We ran PBE on monoclinic Sn₂GeSi₃N₈ (space group Pm) (-2.4% axial strain in the [001] direction) and found that its elastic strain energy is 3.268 meV/atom and its uniaxial stress (+ tensile, − compressive) is -3.256 GPa.
Measurements on unstrained PdSi (Pnma) find a volume of 14.65 Å³/atom (diffraction). When MnP-type PdSi (space group Pnma) (+2.4% biaxial strain in the (010) plane) is calculated with PBEsol, the atomic volume is 14.7 Å³ per atom.
We ran GFN1-xTB (tight binding) on trigonal Sn₅Si₇ (space group P3m1) ((101̄0) plane strained biaxially by -0.8%) and found that its atomic volume is 25.9 Å³ per atom.
We ran rev-vdW-DF2 on tetragonal Hf₂Si₂SeS (space group P4mm) and found that its wavenumber of the lowest-lying optical phonon at the Brillouin zone centre (negative if imaginary) is 96.42 cm^-1.
We ran EAM (force field) on rhombohedral CoNi₂Cu₂ (space group R3̄m) and found that its atomic volume is 11.3 Å³ per atom.
When tetragonal ordered GaP₀.₅As₀.₅ (space group P4̄m2) (keeping the In₂PAs lattice) is calculated with PET-OMAD-S (machine-learned potential), the elastic modulus C44 is 35.73 GPa, the ν (Hill average) is 0.021, the polycrystalline P-wave velocity is 4.140 km s⁻¹, the transverse wave speed c_T in a polycrystalline solid is 2.895 km s⁻¹ and the θ_D from the mean sound velocity is 312.9 K.
When tetragonal K₂TaNbSe₆ (space group P4/mmm) is calculated with r2SCAN+rVV10, the average DOS within approximately ±0.2 eV of the Fermi level is 0.355 states/eV per atom.
We ran PBEsol on Ge3Hf3N8 (space group P-6) (+2% biaxial strain in the (0001) plane) and found that its calculated band gap is 1.48 eV.
We ran PBEsol on monoclinic Ta₂NbC₃ (space group C2/m) and found that its heat of formation is -0.68 eV per atom.
We ran PBEsol on tetragonal Fe₆PtNi (space group P4/mmm) (remark: without LO-TO splitting) and found that its highest phonon wavenumber at q = 0 (without LO–TO splitting) is 299 cm^-1.
We ran GFN1-xTB (tight binding) on Ti4NbN5 (space group C2/m) (remark: without LO-TO splitting) and found that its highest phonon wavenumber at q = 0 (without LO–TO splitting) is 477 cm^-1.
When rhombohedral ordered Sc₀.₈Ga₀.₂N (space group R3̄m) is calculated with PBE, the heat of formation is -1.53 eV per atom.
As measured, unstrained InN (P63mc) has a volume of 15.39 Å³/atom (diffraction). When B1 InN (+0.75% axial strain in the [001] direction) is calculated with LDA, the atomic volume is 12.2 Å³ per atom.
When orthorhombic Ta₂Mo₃Co₃ (space group Amm2) (at 6 GPa) is calculated with PBE, the a is 4.345 angstrom, the unit-cell parameter b is 5.173 angstrom, the c lattice constant is 10.06 angstrom, the theoretical density is 12.14 g/cm3, the average nearest-neighbour interatomic distance is 2.563 angstrom and the minimum first-shell distance around Ta is 2.556 angstrom.
When monoclinic WSMoO₉ (space group P2/m) is calculated with PBEsol, the calculated band gap is 0.00 eV.
We ran HSEsol on Mg2ZrTiS6 (space group R3) (-2% uniaxial strain along [11-20]) and found that its calculated band gap is 1.86 eV.
We ran r²SCAN on orthorhombic VPt₂Si₃ (space group Pmc2₁) ((001) plane strained biaxially by +2.4%) and found that its atomic volume is 14.8 Å³ per atom.
When NbW (space group Cmmm) is calculated with LDA, the average DOS within approximately ±0.2 eV of the Fermi level is 0.567 states/eV per atom, the mean Fermi speed is 8.203 10⁵ m/s, the arithmetic mean of the Voigt and Reuss shear moduli is 92.61 GPa and the Young's modulus (Voigt–Reuss–Hill average) is 249.3 GPa.
We ran PBE on Li2TaAsO6 (space group P4/m) and found that its K_0 is 163 GPa.
When epsilon-InSe is calculated with PBEsol+D3(BJ), the atomic volume is 27.7 Å³ per atom.
When hexagonal W₂BSi (space group P6̄m2) (keeping the W₂CSi lattice) is calculated with PBEsol, the average nearest-neighbour interatomic distance is 2.295 angstrom and the average B-site bond length (6 nearest neighbors) is 2.222 angstrom.
When a sheet of Bi3Sb3SeS2Te6 (+0.8% biaxial strain in its plane) is calculated with GLLB-SC, the calculated band gap is 1.49 eV.
We ran HSE06@PBE on tetragonal Pb₂ZrHfO₆ (space group P4mm) and found that its calculated lowest direct bandgap is 3.700 eV.
When Nb8Al2C3N3 (space group P-3m1) (+2.25% uniaxial strain along [0001]) is calculated with MACE-MPA-0 (machine-learned potential), the atomic volume is 13.0 Å³ per atom.